Computed values

Compound	Space group	Case	Method	Remark	Result	measured
L12 CrNi3	Pm-3m	+2% uniaxial strain along [001]	PBEsol+DMFT	-	max. long-lived d moment (PM state) 2.726 μ_B; largest instantaneous d-shell moment m_inst 3.219 μ_B	-
V6NiPt	Pm-3	in the unit cell of Ta6NiPt	PET-OMat-S (machine-learned potential)	-	wavenumber of the lowest-lying optical phonon at the Brillouin zone centre (negative if imaginary) 58.32 1/cm	-
Al4N3P	P-43m	external pressure of 16 GPa	DFT-r2SCAN	without LO-TO splitting	highest optical phonon frequency at Γ 659 1/cm	-
TaGe	I41md	in the unit cell of TaP	DFT-r2SCAN	-	wavenumber of the lowest-lying optical phonon at the Brillouin zone centre (negative if imaginary) 105.6 1/cm	-
RuSi (ruthenium monosilicide)	R-3m	-	DFT-PBEsol	-	bulk elastic modulus 277 GPa	-
zinc blende mercuric sulfide	-	-	DFT-r2SCAN	-	unit-cell parameter a 5.929 angstrom; density 7.415 g/cm^3; mean nearest-neighbor separation 2.567 angstrom; Hg–neighbour distance averaged over the 4 closest atoms 2.567 angstrom	a = 5.85 Å (zincblende, 300 K), density = 7730 kg/m³ (β, 298 K)
Ag4TiTe3S	Cm	-	DFT-HSE06	-	unit-cell parameter a 8.943 angstrom; lattice parameter b 9.110 angstrom; cell parameter along the c axis 7.562 angstrom; density 5.888 g/cm^3; mean nearest-neighbor separation 2.547 angstrom; lattice angle β of the conventional cell 125.1 deg	-
LiBeAs	P4/nmm	-	DFT-PBEsol	-	wavenumber of the lowest-lying optical phonon at the Brillouin zone centre (negative if imaginary) 113.2 1/cm; mean phonon thermal conductivity κph at a temperature of 300 K 9.969 W m⁻¹ K⁻¹; basal-plane (⊥ c) lattice thermal conductivity at T = 300 K 12.41 W m⁻¹ K⁻¹; c-axis lattice thermal conductivity at 300 K 5.084 W m⁻¹ K⁻¹; lattice thermal conductivity (κxx + κyy + κzz)/3 at 300 K with one isotope per element 9.991 W m⁻¹ K⁻¹	-
CeTeH	P63/mmc	-	DFT (LDA)	-	volume per atom 19.9 Å3/atom	-
Zn2TeSe	Cm	-	MACE-MPA-0 (machine-learned potential)	-	volume per atom 31.0 Å3/atom	-
CaPd2Pt2Ag	Imm2	-	PBEsol+DMFT	-	max. long-lived d moment (PM state) 0.035 μ_B; largest instantaneous d-shell moment m_inst 0.678 μ_B; QP mass enhancement 1.028	-
HfSi (hafnium monosilicide)	Fm-3m	-	DFT-PBEsol	-	volume per atom 18.6 Å3/atom	HfSi (Pnma): volume = 16.97 Å³/atom (diffraction)